Ba3CoO9Ru2 (space group P-3m1), at 300 K by r2SCAN+U => lattice thermal conductivity (a) 6.5 W/(m K), lattice thermal conductivity (b) 6.5 W/(m K), lattice thermal conductivity (c) 5.9 W/(m K)
V3WSe8 (space group Cm), at 300 K by r2SCAN+rVV10 => lattice thermal conductivity 17 W/(m K), isotopically pure lattice thermal conductivity 17 W/(m K), lattice thermal conductivity in 100 nm grains 8.4 W/(m K), lattice thermal diffusivity 9.0 mm²/s, isochoric heat capacity 1.87 MJ/(m³ K), heat capacity weighted anharmonic linewidth percent of frequency 0.69
CdMg4S5 (space group I-4m2), at 300 K by DFT (r2SCAN) => lattice thermal conductivity 12 W/(m K), isotopically pure lattice thermal conductivity 13 W/(m K), lattice thermal conductivity in 100 nm grains 7.1 W/(m K), lattice thermal diffusivity 7.8 mm²/s, isochoric heat capacity 1.58 MJ/(m³ K), heat capacity weighted anharmonic linewidth percent of frequency 0.90
NdSe2Tl (space group R-3m), at 300 K by r2SCAN+rVV10 => lattice thermal conductivity (a) 1.7 W/(m K), lattice thermal conductivity (b) 1.7 W/(m K), lattice thermal conductivity (c) 1.2 W/(m K)
BeSe2Zn (space group Pmn2_1), at 300 K by DFT (r2SCAN) => lattice thermal conductivity (a) 21 W/(m K), lattice thermal conductivity (b) 15 W/(m K), lattice thermal conductivity (c) 17 W/(m K)
HgCr2S4 (space group Fd-3m), at 300 K by DFT (r2SCAN) => lattice thermal conductivity 5.8 W/(m K), isotopically pure lattice thermal conductivity 5.9 W/(m K), lattice thermal conductivity in 100 nm grains 3.8 W/(m K), lattice thermal diffusivity 3.1 mm²/s, isochoric heat capacity 1.89 MJ/(m³ K), heat capacity weighted anharmonic linewidth percent of frequency 1.0
CaIn2F8 (space group C2/m), at 300 K by DFT (r2SCAN) => lattice thermal conductivity (a) 2.7 W/(m K), lattice thermal conductivity (b) 2.5 W/(m K), lattice thermal conductivity (c) 1.9 W/(m K)
CrMoO6V2 (space group R3), at 600 K by r2SCAN+U => lattice thermal conductivity (a) 8.1 W/(m K), lattice thermal conductivity (b) 8.1 W/(m K), lattice thermal conductivity (c) 9.2 W/(m K)
CuFO3Ta (space group P-1), at 300 K by DFT (r2SCAN) => lattice thermal conductivity (a) 9.9 W/(m K), lattice thermal conductivity (b) 5.7 W/(m K), lattice thermal conductivity (c) 8.7 W/(m K)
O7Sn2Tb2 (space group Fd-3m), at 600 K by DFT (r2SCAN) => lattice thermal conductivity 2.1 W/(m K), isotopically pure lattice thermal conductivity 2.1 W/(m K), lattice thermal conductivity in 100 nm grains 1.7 W/(m K), lattice thermal diffusivity 0.70 mm²/s, isochoric heat capacity 3.00 MJ/(m³ K), heat capacity weighted anharmonic linewidth percent of frequency 7.6
beta-FeLiO4P, at 300 K by r2SCAN+U => lattice thermal conductivity 6.7 W/(m K), isotopically pure lattice thermal conductivity 6.7 W/(m K), lattice thermal conductivity in 100 nm grains 5.1 W/(m K), lattice thermal diffusivity 2.4 mm²/s, isochoric heat capacity 2.78 MJ/(m³ K), heat capacity weighted anharmonic linewidth percent of frequency 3.3
CoGaSe8V3 (space group R3m), at 300 K by DFT (r2SCAN) => lattice thermal conductivity (a) 6.1 W/(m K), lattice thermal conductivity (b) 6.1 W/(m K), lattice thermal conductivity (c) 4.3 W/(m K)
CoVO3 (space group P-1), at 600 K by r2SCAN+U => lattice thermal conductivity (a) 5.2 W/(m K), lattice thermal conductivity (b) 4.9 W/(m K), lattice thermal conductivity (c) 4.5 W/(m K)
AgCu4(AsO4)3 (space group C2/c), at 300 K by DFT (r2SCAN) => lattice thermal conductivity 1.7 W/(m K), isotopically pure lattice thermal conductivity 1.7 W/(m K), lattice thermal conductivity in 100 nm grains 1.5 W/(m K), lattice thermal diffusivity 0.66 mm²/s, isochoric heat capacity 2.58 MJ/(m³ K), heat capacity weighted anharmonic linewidth percent of frequency 3.8
ClMnO6Se2Sm (space group P-1), at 300 K by r2SCAN+U => lattice thermal conductivity (a) 1.7 W/(m K), lattice thermal conductivity (b) 1.4 W/(m K), lattice thermal conductivity (c) 1.5 W/(m K)
LaO6SbSn (space group P312), at 300 K by DFT (r2SCAN) => lattice thermal conductivity 8.4 W/(m K), isotopically pure lattice thermal conductivity 8.4 W/(m K), lattice thermal conductivity in 100 nm grains 5.7 W/(m K), lattice thermal diffusivity 3.8 mm²/s, isochoric heat capacity 2.21 MJ/(m³ K), heat capacity weighted anharmonic linewidth percent of frequency 1.0
InScTe3 (space group Cmc2_1), at 600 K by r2SCAN+rVV10 => lattice thermal conductivity (a) 1.9 W/(m K), lattice thermal conductivity (b) 0.35 W/(m K), lattice thermal conductivity (c) 1.4 W/(m K)
2H-MoSe2 (space group P6_3/mmc), at 600 K by r2SCAN+rVV10 => lattice thermal conductivity (a) 24 W/(m K), lattice thermal conductivity (b) 24 W/(m K), lattice thermal conductivity (c) 1.6 W/(m K)
Ba3F2O5Sc2 (space group I4/mmm), at 300 K by DFT (r2SCAN) => lattice thermal conductivity 3.6 W/(m K), isotopically pure lattice thermal conductivity 3.6 W/(m K), lattice thermal conductivity in 100 nm grains 2.7 W/(m K), lattice thermal diffusivity 1.6 mm²/s, isochoric heat capacity 2.23 MJ/(m³ K), heat capacity weighted anharmonic linewidth percent of frequency 3.4
BaF8Mg2Sr (space group I-4), at 300 K by DFT (r2SCAN) => lattice thermal conductivity (a) 1.5 W/(m K), lattice thermal conductivity (b) 1.5 W/(m K), lattice thermal conductivity (c) 1.3 W/(m K)
Ca2GaO5Rh (space group Cmc2_1), at 600 K by DFT (r2SCAN) => lattice thermal conductivity (a) 6.2 W/(m K), lattice thermal conductivity (b) 2.2 W/(m K), lattice thermal conductivity (c) 2.1 W/(m K)
GeIn2S (space group I-42d), at 600 K by r2SCAN+rVV10 => lattice thermal conductivity (a) 3.5 W/(m K), lattice thermal conductivity (b) 3.5 W/(m K), lattice thermal conductivity (c) 3.4 W/(m K)
BaMnSe2 (space group P21/c), at 300 K by r2SCAN+rVV10 => lattice thermal conductivity (a) 1.2 W/(m K), lattice thermal conductivity (b) 1.6 W/(m K), lattice thermal conductivity (c) 1.7 W/(m K)
AgO6ScSi2 (space group C2/c), at 600 K by DFT (r2SCAN) => lattice thermal conductivity (a) 1.6 W/(m K), lattice thermal conductivity (b) 1.5 W/(m K), lattice thermal conductivity (c) 2.9 W/(m K)
AgBa4O12Sb3 (space group Im-3m), at 300 K by DFT (r2SCAN) => lattice thermal conductivity 1.6 W/(m K), isotopically pure lattice thermal conductivity 1.7 W/(m K), lattice thermal conductivity in 100 nm grains 1.5 W/(m K), lattice thermal diffusivity 0.69 mm²/s, isochoric heat capacity 2.37 MJ/(m³ K), heat capacity weighted anharmonic linewidth percent of frequency 5.9
MgBeS2 (space group I-42d), at 600 K by DFT (r2SCAN) => lattice thermal conductivity 11 W/(m K), isotopically pure lattice thermal conductivity 11 W/(m K), lattice thermal conductivity in 100 nm grains 7.0 W/(m K), lattice thermal diffusivity 4.9 mm²/s, isochoric heat capacity 2.16 MJ/(m³ K), heat capacity weighted anharmonic linewidth percent of frequency 1.6
Si4Ti5 (space group Pnma), at 600 K by DFT (r2SCAN) (remark: metallic, and in good metals electrons carry most of the heat; the lattice part leaves out scattering by electrons, so may be too high) => lattice thermal conductivity 4.7 W/(m K), isotopically pure lattice thermal conductivity 4.8 W/(m K), lattice thermal conductivity in 100 nm grains 3.7 W/(m K), lattice thermal diffusivity 1.8 mm²/s, isochoric heat capacity 2.64 MJ/(m³ K), heat capacity weighted anharmonic linewidth percent of frequency 1.1
As5Co5V4 (space group I-4), at 600 K by DFT (r2SCAN) => lattice thermal conductivity (a) 8.4 W/(m K), lattice thermal conductivity (b) 8.4 W/(m K), lattice thermal conductivity (c) 9.0 W/(m K)
IrO6Y3 (space group R-3), at 300 K by DFT (r2SCAN) => lattice thermal conductivity 8.5 W/(m K), isotopically pure lattice thermal conductivity 8.5 W/(m K), lattice thermal conductivity in 100 nm grains 5.0 W/(m K), lattice thermal diffusivity 3.5 mm²/s, isochoric heat capacity 2.44 MJ/(m³ K), heat capacity weighted anharmonic linewidth percent of frequency 1.4
Ba2GeSe2S2 (space group P21/m), at 300 K by r2SCAN+rVV10 => lattice thermal conductivity (a) 1.1 W/(m K), lattice thermal conductivity (b) 1.4 W/(m K), lattice thermal conductivity (c) 1.4 W/(m K)
Cs2PaSe6Y2 (space group C2/m), at 300 K by r2SCAN+rVV10 => lattice thermal conductivity 1.5 W/(m K), isotopically pure lattice thermal conductivity 1.5 W/(m K), lattice thermal conductivity in 100 nm grains 1.1 W/(m K), lattice thermal diffusivity 1.3 mm²/s, isochoric heat capacity 1.15 MJ/(m³ K), heat capacity weighted anharmonic linewidth percent of frequency 1.7
half-Heusler HfCoSb (space group F-43m), at 300 K by DFT (r2SCAN) => lattice thermal conductivity 22 W/(m K), isotopically pure lattice thermal conductivity 22 W/(m K), lattice thermal conductivity in 100 nm grains 13 W/(m K), lattice thermal diffusivity 10 mm²/s, isochoric heat capacity 2.13 MJ/(m³ K), heat capacity weighted anharmonic linewidth percent of frequency 0.49 [experiment: thermal conductivity 11.9 W/(m K) (less the electrons' share)]